{"compound": "intermetallic CdMg2Bi2", "space_group": "P-3m1", "method": "PET-MAD-S 1.6 (machine-learned potential)", "incompressibility [GPa]": 42}
{"compound": "titanium niobium boride TiNbB", "space_group": "P3m1", "method": "r2SCAN meta-GGA", "incompressibility [GPa]": 140}
{"compound": "intermetallic YCdPb", "space_group": "F-43m", "method": "DFT-LDA", "incompressibility [GPa]": 58}
{"compound": "cubic zinc selenide", "system": "under biaxial strain of +3% in the (110) plane", "method": "DFT (PBEsol)", "incompressibility [GPa]": 54, "experiment": "unstrained ZnSe (cubic, F-43m): bulk modulus = 59.5 GPa (single crystal, 298 K, from single-crystal elastic constants at constant E)"}
{"compound": "cubic dicalcium germanide", "method": "PET-OMAD-S (machine-learned potential)", "incompressibility [GPa]": 33}
{"compound": "Na", "space_group": "C2/m", "method": "PET-OMAD-S (machine-learned potential)", "remark": "doubtful", "incompressibility [GPa]": 8, "experiment": "Na (phase not stated): bulk modulus = 6.6 GPa (293 K, cubic, from single-crystal elastic constants)"}
{"compound": "B2NP", "space_group": "P3m1", "method": "GFN1-xTB (tight binding)", "incompressibility [GPa]": 218}
{"compound": "NaCl-type strontium telluride", "method": "DFT (PBE)", "incompressibility [GPa]": 32, "experiment": "bulk modulus = 40 GPa (powder, high-pressure X-ray diffraction)"}
{"compound": "intermetallic AuAg2In", "space_group": "P-6m2", "method": "PET-OMat-S (machine-learned potential)", "incompressibility [GPa]": 74}
{"compound": "zinc-blende AlAs", "space_group": "F-43m", "system": "+0.5% uniaxial strain along [001]", "method": "DFT (PBEsol)", "incompressibility [GPa]": 72, "experiment": "unstrained AlAs (F-43m): bulk modulus = 78.1 GPa"}
{"compound": "AlB2-type YB2", "space_group": "P6/mmm", "method": "PET-OMAD-S (machine-learned potential)", "incompressibility [GPa]": 154}
{"compound": "ordered In0.5Al0.5N", "space_group": "P3m1", "system": "under biaxial strain of -0.8% in the (0001) plane", "method": "DFT (PBEsol)", "incompressibility [GPa]": 169}
{"compound": "AlB2-type ZrB2", "space_group": "P6/mmm", "method": "DFT (PBEsol)", "incompressibility [GPa]": 250, "experiment": "bulk modulus = 218 GPa"}
{"compound": "ordered Ge0.5Si0.5C", "space_group": "P-4m2", "method": "DFT (PBEsol)", "incompressibility [GPa]": 204}
{"compound": "ordered Cd0.5Zn0.5Se0.5Te0.5", "space_group": "R3m", "method": "PET-OMAD-S (machine-learned potential)", "incompressibility [GPa]": 47}
{"compound": "cadmium lead fluoride CdPb3F8", "space_group": "Pm-3m", "method": "PET-OMAD-S (machine-learned potential)", "incompressibility [GPa]": 81}